When ordered Ga₀.₅Al₀.₅Sb in #115 (under 2 GPa) is calculated with GGA-PBEsol, the calculated band-gap energy is 0.5 eV.

We ran HSE06@PBE on alpha-gallium oxide (under 3 GPa) and found that its calculated band-gap energy is 4.6 eV. In the lab, Ga2O3 (α, corundum, R-3c) at ambient pressure shows a band gap of 5.1 eV.

We ran HSE06@PBE on CaCN2 in C2/m and found that its calculated band-gap energy is 4.8 eV.

When cubic Ag2O in Pn-3m (at 6 GPa) is calculated with r2SCANh, the calculated band-gap energy is 1.1 eV. As measured, Ag2O (Pn-3m) at ambient pressure has a band gap of 1.2 eV.

When zinc blende aluminum phosphide in #216 (-1% biaxial strain parallel to (001)) is calculated with GGA-PBE, the calculated band-gap energy is 1.5 eV. When unstrained AlP (F-43m) is measured, the band gap is 2.45 eV (300 K, indirect).

We ran WC on IrRhNiAl₃ in #99 and found that its calculated band-gap energy is 0.0 eV.

We ran PBEsol0 on K2AuP in Cmcm (on the lattice of K2AgP) and found that its calculated band-gap energy is 1.9 eV.

We ran WC on Ti2AlN in P63/mmc (at 15 GPa) and found that its calculated band-gap energy is 0.0 eV. As measured, Ti2AlN (MAX phase, P63/mmc) at ambient pressure has a band gap of 0 eV (a metal, no gap).

We ran LDA on rutile-type silica and found that its calculated band-gap energy is 5.8 eV. Experiment gives it an optical gap of 8.75 eV (single crystal, 290 K, optical absorption threshold).

When SnZrSe4 in I-4 is calculated with LDA, the calculated band-gap energy is 0.7 eV.

We ran GW (G0W0@PBE) on ordered Al₀.₇₅Ga₀.₂₅P in #215 and found that its calculated band-gap energy is 2.2 eV.

We ran GGA-PBEsol on antifluorite sodium sulfide (+1% biaxial strain parallel to (001)) and found that its calculated band-gap energy is 2.4 eV.

When Zn2STe in P3m1 (-3% biaxial strain in the (0001) plane, other dimensions held) is calculated with GGA-PBEsol, the calculated band-gap energy is 0.2 eV. In experiments on unstrained ZnS0.5Te0.5 (alloy), the band gap is 2.36 eV.

When wurtzite boron phosphide is calculated with GGA-PBEsol, the calculated band-gap energy is 0.8 eV. In experiments on BP (zinc blende, F-43m), the band gap is 2.0 eV.

When AgAl4 in I4/mmm (on the lattice of CuAl4) is calculated with GGA-PBEsol, the calculated band-gap energy is 0.0 eV.

When O3-NaScO2 in R-3m (at 2 GPa) is calculated with HSEsol, the calculated band-gap energy is 5.8 eV.

We ran HSE03 on ScGaN2 in R-3m (at 16 GPa) and found that its calculated band-gap energy is 2.4 eV.

We ran r²SCAN on TaWMoAs₃ in #156 (using the TaWMoP₃ cell parameters) and found that its calculated band-gap energy is 0.0 eV.

We ran rev-vdW-DF2 on ordered LiI₀.₅Cl₀.₅ in #123 and found that its calculated band-gap energy is 4.6 eV.

We ran LDA on ordered AlAs₀.₅Sb₀.₅ in #115 (+1.2% [001] uniaxial strain) and found that its calculated band-gap energy is 0.7 eV.

We ran GGA-PBEsol on Mg₄PbSi in #123 and found that its calculated band-gap energy is 0.0 eV.

When NaCl-type ZrB in Fm-3m (on the lattice of ZrC) is calculated with GGA-PBEsol, the calculated band-gap energy is 0.0 eV. Experimentally, unstrained ZrB (cubic, Fm-3m) has a band gap of 0 eV (a metal, no gap).

When Zr₂HfC₃ in #139 is calculated with WC, the calculated band-gap energy is 0.0 eV.

We ran HSE06@PBE on ordered In₀.₂₅Al₀.₇₅P in #215 and found that its calculated band-gap energy is 2.4 eV.